Calculated properties

Crystal, Space group, Case, Method, Remark, Result, observed
monoclinic SiO2, "P2_1, no. 4", -, DFT-HSE06, -, calculated widest gap near the Fermi level 7.402 eV; calculated gap between filled and empty levels 7.402 eV, "SiO2 (amorphous, fused silica): band gap = 9.0 eV (298 K)"
rhombohedral ordered Sc0.5In0.5N, "R-3m, no. 166", "Ge-for-N substitution (Ge_N), under +1.2% of biaxial strain in the (0001) plane ({111} on the underlying cubic axes), 1 in 14", MACE-MPA-0+D3(BJ) (machine-learned potential), -, substitution energy 4.3 eV, -
zinc-blende CdS, -, "neutral S vacancy defect (Vac_S), 32-atom cell", DFT-PBEsol, -, mean outward shift of the defect site's first shell of neighbours -0.419 Å; largest shift of a host atom 0.419 Å, -
LaYO2H2, P4/nmm, -, DFT (LDA), -, calculated band gap 2.2 eV, -
trigonal ordered Mg0.25Zn0.75O, "P3m1, no. 156", "N-for-O substitution (N_O) (site 1 of 4), 1 in 16", PBEsol0, -, calculated widest gap near the Fermi level 1.478 eV; calculated gap between filled and empty levels 0.000 eV; largest spin moment on one atom 0.453 μB, "Mg0.25Zn0.75O (alloy, P63mc): band gap = 3.83 eV (film, optical absorption)"
GeSb2Se2Te2, R3m, "sheet, 1 layer", DFT-HSE06, -, calculated band gap 0.8 eV, -
orthorhombic MoGe2(100) surface, -, 6.3 Å film, DFT (LDA), -, density of states within about 0.2 eV of the Fermi level 0.652 states/eV per atom, -
orthorhombic ordered AlP0.75As0.25, "Amm2, no. 38", "Pb-for-Al substitution (Pb_Al) (next to 1 As and 3 P), 1 in 16", DFT-PBE, doubtful: it includes the strain energy of another functional's geometry, substitution energy 2.4 eV, -
normal spinel MgIn2O4, -, -, r2SCAN+D4, -, volume 13 Å³/atom, -
cubic La2Zr2O7, "Fd-3m, no. 227", -, DFT-PBEsol, doubtful: it includes the strain energy of another functional's geometry, formation energy -3.6 eV/atom, "formation enthalpy = -4102 kJ/mol (powder, 298 K, high-temperature oxide melt drop solution calorimetry)"
tetragonal PbSi4Ge5, "I-4m2, no. 119", -, DFT-PBE, -, volume 24 Å³/atom, -
trigonal GaAl2Sb3(11-20) surface, "P3m1, no. 156", 6.5 Å film, DFT-PBE, -, calculated band gap 0.0 eV, -
monoclinic HfS3, "P2_1/m, no. 11", "freestanding sheet, 2 layers", vdW-DF2, -, calculated band gap 1.2 eV, "bulk HfS3 (monoclinic P2_1/m, P21/m): band gap = 2.45 eV (single crystal, UV-VIS absorption)"
tetragonal ordered Ge0.5Si0.5O2, "P-42_1m, no. 113", -, DFT-PBEsol, -, volume 9 Å³/atom, -
orthorhombic B3NP2, "Imm2, no. 44", -, PET-OMat-S (machine-learned potential), -, volume 10 Å³/atom, -
NiAs-type CrSb(11-20) surface, -, 5.9 Å film, DFT-PBEsol, -, net magnetic moment 1.5 μB/atom, -
Pt4AlGa7, P-43m, "Cd substituting for Ga (site 2 of 3), 1 in 28", DFT-r2SCAN, doubtful, substitution energy 0.6 eV, -
cubic CuS2(001) surface, "Pa-3, no. 205", 11.4 Å film, r2SCAN+rVV10, -, density of states within about 0.2 eV of the Fermi level 0.440 states/eV per atom, -
hexagonal Be3La2P4, "P-6m2, no. 187", -, SCAN, doubtful: it includes the strain energy of another functional's geometry, formation energy -0.8 eV/atom, -
Ni, -, -, LDA (VWN), -, density of states within about 0.4 eV of the Fermi level 1.563 states/eV per atom; spin polarisation near the Fermi level -62.50 %; largest spin moment on one atom 0.649 μB, "ordered moment = 0.62 μB (for Ni, neutron scattering)"
orthorhombic IrMoO5, "Amm2, no. 38", -, DFT-r2SCAN, -, density of states within about 0.2 eV of the Fermi level 0.248 states/eV per atom, -
tetragonal ordered ZnS0.5Se0.5, "I-42m, no. 121", "P-for-S substitution (P_S) (site 2 of 2), 12.5% P", DFT-PBEsol, doubtful, net spin moment of the cell 0.333 μB; largest spin moment on one atom 0.057 μB, -
PtPdNi2Si2, P3m1, "(11-20) surface, 3.9 Å film", MACE-MPA-0 (machine-learned potential), -, surface energy 1.3 J/m2, -
monoclinic ordered Ga0.5Al0.5Sb0.75As0.25, "Cm, no. 8", -, PW91, doubtful: it includes the strain energy of another functional's geometry, formation energy -0.2 eV/atom, -